DFT results

orthorhombic ThAl in Cmcm, orthorhombic, +3.6% axial strain in the [100] direction
functional: PBEsol
computed band gap: 0.00 eV

1T-PtSe₂, -2% (0001) biaxial strain
functional: r2SCAN
computed band gap: 0.00 eV
lab value: PtSe2 (1T, P-3m1): band gap 0.62 eV (film, bilayer, scanning tunneling spectroscopy)

orthorhombic CaTiO₃ in Pnma, orthorhombic, constrained to the CaMnO₃ lattice
functional: HSE06
computed smallest direct gap: 4.022 eV
lab value: unstrained CaTiO3 (orthorhombic perovskite, Pnma): smallest direct gap 3.5 eV (Gamma-Gamma, approximate)

hexagonal LaAgO₂ in P6₃/mmc, hexagonal, at p = 20 GPa
functional: PBE
lattice constant a: 3.604 Å
lattice constant c: 11.97 Å
density: 6.877 g/cm³
mean distance to the nearest neighbour: 2.052 Å
shortest distance from La to its first shell of neighbours: 2.322 Å
longest distance from La to its first shell of neighbours: 2.322 Å

monoclinic ordered Sb₂S₁.₅Te₁.₅ in C2/m, monoclinic, -2.4% axial strain in the [001] direction
functional: PBE+D3(BJ)
longest distance from S to its first shell of neighbours: 3.084 Å
mean transverse strain: 0.748 %

tetragonal LiO in P4₂/mmc, tetragonal
functional: PBE
density of states within about 0.2 eV of the Fermi level: 0.432 states/eV per atom

cubic Cu₃Pt in Pm3̄m, cubic
functional: PBE
volume: 13.0 Å³ per atom

Cu2GaInSe4 in I-4, +2.4% biaxial strain in the (001) plane
functional: PBE+D3(BJ)
remark: doubtful: it includes the strain energy of another functional's geometry
energy relative to the unstrained cell: 2.671 meV/atom

Ruddlesden-Popper Sr₂TiO₄ in I4/mmm, tetragonal, at p = 8 GPa
functional: PBEsol
volume: 12.8 Å³ per atom
lab value: Sr2TiO4 (I4/mmm) at ambient pressure: volume 13.58 Å³/atom (diffraction)

Ti5AlI2 in I4/mmm
functional: PBE+D3(BJ)
volume: 21.1 Å³ per atom

ScBiSe2Te in R3m
functional: HSE06
computed smallest direct gap: 1.464 eV

tetragonal CoAuZn₂ in P4/mmm, tetragonal
functional: LDA (VWN)
density of states within about 0.2 eV of the Fermi level: 0.484 states/eV per atom
mean Fermi velocity: 4.057 10⁵ m/s
largest spin moment on one atom: 0.000 μB

rhombohedral ZnSiO₃ in R32, rhombohedral
functional: rigid-ion Morse (force field)
bulk modulus: 220 GPa
lab value: ZnSiO3 (ilmenite): bulk modulus 216 GPa (K' assumed 4, static compression XRD)

rhombohedral LaScO₃ in R3̄c, rhombohedral, at p = 6 GPa
functional: LDA
change in volume: -3.140 %

tetragonal Y₂RhZn in P4/mmm, tetragonal, -3% (001) biaxial strain
functional: PBE
lowest optical phonon at the zone centre (negative if imaginary): 97.16 cm⁻¹

orthorhombic AgSbF₄ in Cmmm, orthorhombic
functional: PET-MAD-S 1.6 (machine-learned potential)
remark: without LO-TO splitting
top optical phonon: 435 cm⁻¹